According to DFT-PBE, Nb<sub>2</sub>MnNi<sub>6</sub>As<sub>4</sub> (Pmn2<sub>1</sub>, no. 31) has a formation enthalpy of -0.3 eV per atom.
According to MACE-MPA-0 (machine-learned potential), Ta<sub>2</sub>Nb<sub>3</sub>C<sub>2</sub>N<sub>3</sub> (Amm2, no. 38) ((001)-plane biaxial strain: +3.6%) has an elastic strain energy of 54.16 meV/atom and a mean in-plane stress (negative in compression) of 20.28 GPa.
At the PBE+U level, CaNi<sub>2</sub>Pb<sub>2</sub>O<sub>7</sub> (Cmc2<sub>1</sub>, no. 36) shows a maximum atom-resolved spin moment of 1.750 Bohr magnetons.
At the PBEsol0 level, c-zirconium dioxide shows a calculated E<sub>g</sub>^dir of 6.052 eV. In the lab, ZrO2 (monoclinic, P21/c) shows a smallest direct gap of 5.3 eV (electron energy loss spectroscopy).
According to SevenNet-l3i5 (machine-learned potential), Ba<sub>2</sub>SnPbO<sub>6</sub> (P4/mmm, no. 123) has an elastic stiffness coefficient c<sub>44</sub> of 66.17 GPa, a ν<sub>H</sub> of 0.244, a longitudinal sound speed in the polycrystalline material of 5.343 km s⁻¹, a v<sub>t</sub> (polycrystal) of 3.111 km s⁻¹ and an elastic Debye temperature θ<sub>D</sub> of 410.9 K.
According to DFT-PBE, TaNbP<sub>4</sub> (Cm, no. 8) has an average volume per atom of 16 Å³ per atom.
According to PW91, IrAgCu (P3m1, no. 156) (remark: doubtful: it includes the strain energy of another functional's geometry) has a formation enthalpy of 0.2 eV per atom.
At the DFT (r2SCAN) level, AlNbRu6 (P4/mmm) shows an electronic density of states near the Fermi level (within about 0.2 eV) of 1.240 states/eV per atom.